DFT results

| formula | symmetry | system | functional | remark | result | expt. |
|---|---|---|---|---|---|---|
| cubic lithium antimonide | - | - | GGA-PBE | - | atomic volume 18 Å³/atom | volume = 17.64 Å³/atom (diffraction) |
| rutile titania | P4₂/mnm, #136 | - | GGA-PBE | - | atomic volume 11 Å³/atom | volume = 10.41 Å³/atom (diffraction) |
| trigonal InGaAl₂N₄ | P3m1, #156 | - | rSCAN | - | hole effective mass m_h* harmonically averaged over directions 0.713 m_0 | - |
| β-Ge3N4 | P63/m | - | GGA-PBEsol | - | atomic volume 12 Å³/atom | - |
| rhombohedral PbSnTe₂ | R3̄m, #166 | - | AM05 | - | calculated min. direct gap 0.295 eV | - |
| Pb3ZrHf2O9 | Pm | - | HSE | - | calculated min. direct gap 3.944 eV | - |
| Mo3ReS8 | Pmm2 | -1% biaxial strain in the (010) plane | rev-vdW-DF2 | - | DOS within ~0.4 eV of E_F 0.244 states/eV per atom; energy difference ΔE with respect to the unstrained lattice 2.688 meV per atom; average of the two in-plane principal stresses (tension taken as positive) -2.333 GPa | - |
| triclinic Te₄Se₅ | P1, #1 | P1 order with 89% unlike pairs | PET-OMAD-S (machine-learned potential) | - | enthalpy of formation 0.0 eV atom⁻¹ | - |
| MoCrO5S | Pm | -1.5% biaxial strain in the (001) plane | r2SCAN+rVV10 | - | calculated VBM–CBM gap 1.4 eV | - |
| hexagonal Ag₃Cd | P6₃/mmc, #194 | +2% uniaxial strain along [11-20] | GGA-PBEsol | - | average lateral strain -0.720 % | - |
| CaSi2 | I4/mmm | - | r²SCAN | - | enthalpy of formation -0.1 eV atom⁻¹ | CaSi2 (6-layer polytype, R-3m): formation enthalpy = -113.4 kJ/mol (powder, 298 K, Knudsen effusion mass spectrometry and microbalance) |
| trigonal Ge₂SbInS₅ | P3m1, #156 | - | r2SCAN+rVV10 | doubtful: the gap is so narrow that the bands may be crossed or inverted | calculated min. direct gap 0.047 eV | - |
| KCdSb | P4/nmm | - | GGA-PBEsol | - | atomic volume 31 Å³/atom | - |
| Fe8Co5Ni3 | P2/m | -0.8% biaxial strain in the (001) plane | MACE-MPA-0 (machine-learned potential) | doubtful: it relaxed to a cell whose proportions differ from the given one's by over 8% | energy difference ΔE with respect to the unstrained lattice 1.021 meV per atom; average of the two in-plane principal stresses (tension taken as positive) -1.719 GPa | - |
| triclinic Zn₄SnGeSi₂N₈ | P1, #1 | - | vdW-DF-cx | - | enthalpy of formation -0.7 eV atom⁻¹ | - |
| trigonal CoCu₄Si₃ | P3̄1m, #162 | - | GGA-PBE | - | largest local magnetic moment (spin contribution) 0.000 μ_B | - |
| trigonal CrTiHfN₃ | P3m1, #156 | -2.4% uniaxial strain along [0001] | GGA-PBEsol | - | DOS within ~0.4 eV of E_F 0.332 states/eV per atom; largest local magnetic moment (spin contribution) 1.919 μ_B; energy difference ΔE with respect to the unstrained lattice 6.017 meV per atom; σ_uniaxial (tensile > 0) -7.538 GPa | - |
| Rh (rhodium metal) | - | at 15 GPa | PBE+SOC | - | DOS within ~0.2 eV of E_F 1.281 states/eV per atom; mean Fermi velocity ⟨v_F⟩ 6.060 10⁵ m/s | - |
| trigonal Mg₃SSeTe | P3m1, #156 | - | GGA-PBE | - | elastic tensor component C13 27.68 GPa; elastic tensor component C33 76.17 GPa; elastic tensor component C44 12.97 GPa; Poisson's ratio (Voigt–Reuss–Hill average) 0.337; polycrystalline longitudinal sound velocity 4.541 km/s; polycrystalline transverse sound velocity 2.252 km/s | - |
| Cd4ZnSe5 | I-4m2 | +0.8% uniaxial strain along [001] | mBJ | - | effective mass of electrons 0.17 m_0 | - |
| rhombohedral ZnSiPAs | R3m, #160 | - | GGA-PBE | - | density 3.947 g cm⁻³; mean nearest-neighbour distance 2.352 Å; a-axis lattice constant 3.898 Å; c lattice constant 19.12 Å; mean distance d_avg of the 4 nearest atoms from the Si site 2.390 Å | - |
| Co3PdSi4 | R3 | - | SevenNet-l3i5 (machine-learned potential) | - | atomic volume 12 Å³/atom | - |
| zinc-blende germanium carbide | F4̄3m, #216 | - | GGA-PBEsol | - | a-axis lattice constant 4.564 Å; density 5.915 g cm⁻³; mean nearest-neighbour distance 1.976 Å; shortest bond length from Ge to its first coordination sphere 1.976 Å; maximum first-shell bond length around germanium 1.976 Å | - |
| C15 ZrFe2 | Fd-3m | - | GGA-PBEsol | - | DOS within ~0.2 eV of E_F 0.847 states/eV per atom; spin polarization near the Fermi level -14.38 %; largest local magnetic moment (spin contribution) 1.737 μ_B | ordered moment = 1.56 μB (MgCu2 type, for Fe) |
| zinc-blende SnGe | - | - | GGA-PBEsol | without LO-TO splitting | highest Γ-point phonon frequency 229 cm⁻¹ | - |
| rock-salt TiN | Fm-3m | - | GGA-PBEsol | without LO-TO splitting | highest Γ-point phonon frequency 537 cm⁻¹ | - |
| tetragonal Ba₂AlTaO₆ (barium aluminum tantalate) | P4/mmm, #123 | - | GGA-PBEsol | - | a-axis lattice constant 4.001 Å; c lattice constant 8.014 Å; density 7.487 g cm⁻³; mean nearest-neighbour distance 2.133 Å; shortest bond length from Al to its first coordination sphere 2.001 Å; maximum first-shell bond length around aluminum 2.032 Å | - |
| hexagonal InGaSe₂ | P6₃mc, #186 | - | GW (G0W0@PBE) | - | calculated VBM–CBM gap 1.2 eV | - |
| Ti2CdPb | Pmmm | - | WC | - | atomic volume 19 Å³/atom | - |
| trigonal V₂C (divanadium carbide) | P3̄m1, #164 | on the lattice of Ta2C | GGA-PBEsol | - | DOS within ~0.2 eV of E_F 1.025 states/eV per atom; mean Fermi velocity ⟨v_F⟩ 1.553 10⁵ m/s | - |
| tetragonal Ba₂SnPbO₆ | P4/mmm, #123 | - | GGA-PBEsol | without LO-TO splitting | highest Γ-point phonon frequency 642 cm⁻¹ | - |
| cubic LiSrTiH₆ | F4̄3m, #216 | - | PET-OMat-S (machine-learned potential) | - | atomic volume 13 Å³/atom | - |